First-principles data

We ran PBE+D3(BJ) on a sheet of Sb2Te3 in R-3m (2 layers) and found that its cleavage energy is 0.48 J/m2.
We ran PBEsol+U on the (0001) surface of Li2MnO2 in P-3m1 (10.5 Å film) and found that its ionization energy is 2.46 eV.
When a sheet of GaInSe3 is calculated with rev-vdW-DF2, the density of states within about 0.4 eV of the Fermi level is 0.051 states/eV per atom.
When a (001) slab of Ni2Pt in Immm, no. 71 (3.9 Å film) is calculated with r²SCAN, the density of states within about 0.2 eV of the Fermi level is 1.028 states/eV per atom, the spin polarisation near the Fermi level is -66.91 % and the largest spin moment on one atom is 0.955 μB.
When a (010) slab of F4FeMg in Cmmm, no. 65 (10.3 Å film) is calculated with GGA-PBEsol, the mean distance to the nearest neighbour is 1.974 Å, the distance between the film's outermost nuclei is 9.620 Å and the shortest distance between two atoms is 1.909 Å.
When the (001) surface of Ta2VC3 in Immm (9.1 Å film) is calculated with PET-MAD-S 1.6 (machine-learned potential), the surface energy is 3.60 J/m2.
We ran r²SCAN on a (311) slab of fcc copper (7.5 Å film) and found that its work function is 4.53 eV. When it is measured, the work function is 4.42 eV ((311) face).
We ran GGA-PBE on a neutral Ga interstitial in GaAl4Sb5 in Cm (30-atom cell) and found that its largest shift of a host atom is 0.086 Å.